Compound; Symmetry; Case; Method; Remark; Result; lab value
Ga2MnWO8; Cmmm; -; r²SCAN; doubtful; hole conductivity effective mass (directional harmonic mean) 2.851 m0; -
Ag₂CdSiS₃Se; Cm; (0 1 0)-oriented surface, t_film = 7.8 Å; HISS+SOC; -; calculated direct gap Eg,dir 2.939 eV; -
Nb2Se3Te; P-6m2; As substituting for Te, 1 in 6; r2SCAN+D3(BJ); -; "unit cell dimension a 3.495 angstrom; lattice parameter c 26.31 angstrom; mean dopant–neighbour distance over the 3 closest atoms 2.533 angstrom; relative change in volume per atom -0.650 %"; -
Mg2PdSn2; I41/amd; -; PET-OMAD-S (machine-learned potential); without LO-TO splitting; top zone-centre optical mode 259 cm⁻¹; -
In₃Ga₂AlAs₆; Pmm2; Zn-for-Ga substitution (Zn_Ga), sublattice concentration 1/4; HSE; -; "calculated largest gap near EF 0.835 eV; calculated E_gap (HOMO-LUMO) 0.000 eV"; -
CdSnPSb; I2₁2₁2₁; In-for-Sn substitution (In_Sn), sublattice concentration 1/8; PET-OMat-S (machine-learned potential); -; ΔE_sub -0.02 eV; -
ScNbAs; P4/nmm; Mo substituting for Nb, 1 in 8; HSE; -; DOS within ~0.4 eV of EF 0.408 states/eV per atom; -
MgSn₅Te₆; C2/m; -; HSE; -; "calculated largest gap near EF 0.458 eV; calculated E_gap (HOMO-LUMO) 0.458 eV"; -
HfSn₄SSe₉; -; two-dimensional (2D) nanosheet; r²SCAN; doubtful; electron affinity 5.56 eV; -
TiNb₃; Fm3̄m; (1 1 0)-oriented surface, t_film = 13.8 Å; r²SCAN; -; "mean nearest-neighbour (NN) spacing 2.760 angstrom; geometric slab thickness excluding atomic radii 11.51 angstrom; smallest interatomic separation 2.686 angstrom"; -
SrMnSi; P4/nmm; -; r²SCAN; doubtful: it includes the strain energy of another functional's geometry; formation energy from the elements -0.32 eV per atom; -
K₃NiO₂; P4₂/mnm; (1 0 0)-oriented surface, t_film = 9.0 Å; r²SCAN; -; magnetic moment 0.17 μB per atom; -
TiNbWCo9; Amm2; Ir substituting for Co (next to 8 Co, 2 Nb and 2 W), 1 in 18; r²SCAN; -; "unit cell dimension a 3.593 angstrom; lattice parameter b 5.071 angstrom; lattice parameter c 15.23 angstrom; mean dopant–neighbour distance over the 12 closest atoms 2.580 angstrom; relative change in volume per atom 1.935 %"; -
Zn4P2Sb3As3; P1; -; r²SCAN; -; avg. distance from As to its 4 NNs 2.417 angstrom; -
Sr₄Ca₄MgAg₃; P1; -; vdW-DF-cx; doubtful: it includes the strain energy of another functional's geometry; ΔH_mix relative to SrCaAg (C2/m) and SrCaMg (C2/m) 9.807 meV atom⁻¹; -
BaRu₂O₈; C2/m; (1 1 0)-oriented surface, t_film = 14.1 Å; r²SCAN; -; surface formation energy 0.08 J/m2; -
2H-TaS₂; -; -; DFT-LDA; -; DOS within ~0.4 eV of EF 0.640 states/eV per atom; -
TaTcIrAl; F4̄3m; -; rev-vdW-DF2; -; DOS within ~0.2 eV of EF 0.047 states/eV per atom; -
Pd₇SnSb₂; I4/mmm; neutral native Pd interstitial (Pdᵢ), vs. pure elements, 30 atoms/cell; r²SCAN; -; ΔEf -0.24 eV; -
RbNaO; P4/nmm; (1 0 0)-oriented surface, t_film = 4.0 Å; HSE; -; calculated E_gap 1.60 eV; -
In₂Al₃P₃As₂; Cm; (0 1 0)-oriented surface, t_film = 4.0 Å; HSE; -; calculated E_gap 2.65 eV; -
Cd₂Zn₂Se₃Te; Pm; As-for-Se substitution (As_Se) (site 5 of 6), sublattice concentration 1/12; r²SCAN; doubtful; "cell spin magnetic moment 0.333 μ_B; largest single-site spin moment (m_max) 0.109 μ_B"; -
Ta6Ga5; P63/mmc; neutral Ta vacancy (11-fold site), 44-atom cell; r²SCAN; -; "average outward breathing displacement of the defect's nearest neighbours -0.124 angstrom; maximum atomic displacement in the host lattice 0.489 angstrom"; -
thiospinel Lu₂FeS₄; -; Au-for-Fe substitution (Au_Fe), sublattice concentration 1/4; WC; -; "DOS within ~0.4 eV of EF 0.366 states/eV per atom; spin polarisation near the Fermi level -88.44 %; cell spin magnetic moment 12.99 μ_B; largest single-site spin moment (m_max) 3.421 μ_B"; -
Mn3Fe6PdNi2; P4mm; Co substituting for Ni (next to 8 Fe and 4 Mn), 1 in 8; PET-OMat-S (machine-learned potential); -; ΔE_sub 0.01 eV; -
cubic KCdF3; Pm-3m; -; AM05; -; average volume per atom 17.3 Å³/atom; KCdF3 (Pnma): volume 16.13 Å³/atom (diffraction)
ordered Ba₀.₅Sr₀.₂₅Ca₀.₂₅; F4̄3m; (1 1 0)-oriented surface, t_film = 13.3 Å; r2SCAN+SOC; -; surface formation energy 0.38 J/m2; -
SrCaSn₂O₆; Pmn2₁; Na-for-Ca substitution (Na_Ca), sublattice concentration 1/4; GGA-PBEsol; -; ΔE_sub 5.04 eV; -
FeSO4; Pmn21; (100) surface, 11.9 Å film; r²SCAN; "not the ground state; doubtful: the result may have an error that comes from the set-up or the analysis"; largest single-site spin moment (m_max) 3.528 μ_B; -
Sn4As3S; Cmmm; neutral Sn-on-As antisite (site 1 of 2), 32-atom cell, from the pure elements; HSE; doubtful: it includes the strain energy of another functional's geometry; ΔEf 0.89 eV; -
ZrTe₃; P2₁/m; I-for-Te substitution (I_Te) (site 1 of 3), sublattice concentration 1/24; r2SCAN+D3(BJ); -; "unit cell dimension a 5.896 angstrom; lattice parameter b 3.933 angstrom; lattice parameter c 10.23 angstrom; mean dopant–neighbour distance over the 4 closest atoms 3.027 angstrom; relative change in volume per atom 0.388 %"; -
ordered SrS₀.₂Se₀.₈; I4/mmm; -; PET-OMat-S (machine-learned potential); without LO-TO splitting; top zone-centre optical mode 224 cm⁻¹; -